First-principles data

* δ-NbN: PBEsol bulk modulus B 336 GPa; vs measured: bulk modulus 348 GPa
* ordered Zn₀.₂Hg₀.₈S (space group I4̄m2): Stillinger-Weber (force field) bulk modulus B 72 GPa